{"compound": "MgSi23(210)", "space_group": "Pm-3n", "method": "r2SCAN", "remark": "perhaps lowered by a distortion", "surface energy per unit area [J/m²]": 1.09}
{"compound": "Ag3AsS4", "space_group": "Pmn21", "method": "HSE06 with spin-orbit coupling where it matters, at 300 K", "hole density-of-states effective mass (HSE06) [m0]": 3.14}
{"compound": "Th2Al(110)", "space_group": "I4/mcm", "method": "r2SCAN", "surface energy per unit area [J/m²]": 1.35}
{"compound": "Ge4SeS3", "space_group": "P-1", "system": "Br-on-S substitution", "method": "the study of a defect (r2SCAN+rVV10, against HSE06's band edges)", "ΔHf of the defect at EF = E_VBM + Eg/2 in its most favorable growth limit [eV]": 1.08}
{"compound": "Mn4FeGa", "space_group": "C2/m", "method": "r2SCAN", "formation energy per atom [eV per atom]": -0.11}
{"compound": "Zr5Sn2C3", "space_group": "R-3m", "system": "(0001) surface", "method": "r2SCAN", "surface energy per unit area [J/m²]": 1.95}
{"compound": "Ta3Al2N", "space_group": "P4132", "method": "PBEsol", "formation energy per atom [eV per atom]": -0.70}
{"compound": "TiSnO4", "space_group": "Cmmm", "method": "the study of doping limits (r2SCAN, against HSE06's band edges)", "n-type doping limit below the conduction band minimum [eV]": -0.31, "p-type doping limit above the VBM [eV]": 1.10, "minimum of the electron and hole doping limits [eV]": -0.31}
{"compound": "zinc-blende GaAs", "space_group": "F-43m", "method": "r2SCAN", "mean atomic volume [Å^3/atom]": 22.8, "experimental value": "volume = 22.59 Å³/atom (diffraction)"}
{"compound": "La2ScSi2(100)", "space_group": "P4/mbm", "method": "r2SCAN+rVV10", "work function [eV]": 3.29}
{"compound": "HgBe15Te8S8", "space_group": "C2", "method": "r2SCANh", "calculated E_gap [eV]": 2.97}
{"compound": "ZnBeTe2", "space_group": "P-4m2", "system": "neutral Zn vacancy, zinc chemical potential at its upper limit", "method": "r2SCAN", "defect formation energy [eV]": 2.54}
{"compound": "L12 Zr3Al(111)", "system": "slab: large", "method": "BEEF-vdW, on RPBE's structures", "BEEF-vdW hydrogen adsorption energy E_ads [eV]": -1.08}
{"compound": "HoCrO3", "space_group": "Pnma", "system": "neutral O vacancy, oxygen chemical potential at its upper limit", "method": "r2SCANh", "defect formation energy [eV]": 5.85}
{"compound": "rock salt ZrN", "method": "PBEsol", "weighted surface energy of the Wulff shape [J/m²]": 1.64, "fraction of the Wulff shape covered by the predominant {hkl} family [%]": 99, "particle flatness (Wulff model)": 1, "degree of elongation of the equilibrium particle shape": 1, "ΔEf (5 nm particle) [eV per atom]": -1.754}
{"compound": "Zr6As2O(001)", "space_group": "C2/m", "method": "r2SCAN", "surface energy per unit area [J/m²]": 1.85}